First-principles data

NaCl-type scandium monoselenide, +0.75% uniaxial strain parallel to [110] by DFT (PBEsol) (remark: doubtful) -> electrical resistivity at 300 K 51.3 μΩ cm
trigonal SnPdAuIn (P3m1, #156) by DFT (PBEsol) -> electrical resistivity at 300 K 11.7 μΩ cm
hexagonal RhAl (rhodium aluminide) (P63/mmc, #194) by DFT (PBEsol) -> electrical resistivity at 300 K 9.0 μΩ cm
Ti4CN3 (Pm-3m) by r2SCAN meta-GGA -> electrical resistivity at 300 K 17.5 μΩ cm
rock-salt lanthanum monosulfide by DFT (PBEsol) -> electrical resistivity at 300 K 14.4 μΩ cm [measured: resistivity 25 μΩ cm (295 K)]
B1 hafnium carbide, external pressure of 8 GPa by DFT (PBEsol) -> electrical resistivity at 300 K 12.3 μΩ cm [measured: HfC (cubic, Fm-3m) at ambient pressure: resistivity 40 μΩ cm (293 K)]
tetragonal PdHf2 (I4/mmm, #139), under biaxial strain of +1% in the (001) plane, other dimensions fixed by DFT (PBEsol) -> electrical resistivity at 300 K 16.5 μΩ cm
B1 scandium monosulfide, +0.8% uniaxial strain parallel to [001] by r2SCAN meta-GGA -> electrical resistivity at 300 K 36.6 μΩ cm [measured: unstrained ScS (Fm-3m): resistivity 20 μΩ cm (300 K)]
tetragonal IrO2 (iridium oxide) (P42/mnm, #136), -1.2% (001) biaxial strain by DFT (PBEsol) -> electrical resistivity at 300 K 7.5 μΩ cm [measured: unstrained IrO2 (P42/mnm): resistivity 50 μΩ cm (300 K)]
hcp rhenium, under biaxial strain of +2.4% in the (0001) plane, other dimensions fixed by DFT (PBEsol) -> electrical resistivity at 300 K 20.9 μΩ cm [measured: unstrained Re (P63/mmc): resistivity 19.3 μΩ cm (293 K, handbook value)]
cubic Al (aluminum) (Fm-3m, #225), +0.5% (110) biaxial strain by r2SCAN meta-GGA (remark: doubtful: the k-mesh, or the interpolation on it, may be too coarse) -> electrical resistivity at 300 K 2.2 μΩ cm [measured: unstrained Al (Fm-3m): resistivity 2.655 μΩ cm (293 K, 99.996% purity)]
A15 Nb3Sb, -2.4% uniaxial strain parallel to [001] by DFT (PBEsol) -> electrical resistivity at 300 K 57.6 μΩ cm [measured: unstrained Nb3Sb (Pm-3n): resistivity 72 μΩ cm (single crystal, 300 K, four-probe ac)]
beta-PdCu by r2SCAN meta-GGA -> electrical resistivity at 300 K 3.7 μΩ cm [measured: resistivity 5.48 μΩ cm (polycrystal, 295 K, resistometry)]
rhombohedral AgAl (R-3m, #166), lattice parameters set to AlCu values by DFT (PBEsol) -> electrical resistivity at 300 K 4.9 μΩ cm
C15 V2Ta (Fd-3m, #227), external pressure of 4 GPa by r2SCAN meta-GGA (remark: doubtful) -> electrical resistivity at 300 K 105.6 μΩ cm
Pd (Fm-3m), +2.4% uniaxial strain along [001] by r2SCAN meta-GGA -> electrical resistivity at 300 K 10.0 μΩ cm [measured: unstrained Pd (Fm-3m): resistivity 10.8 μΩ cm (bulk value)]